| Formula | Space group | System | Method | Volume [Å³ per atom] | experimental value |
|---|---|---|---|---|---|
| fcc Al | - | - | LAK | 16 | volume 16.60 Å³/atom (diffraction) |
| Nb2CN | P-6m2 | 1 + 1 superlattice | PBE | 11 | - |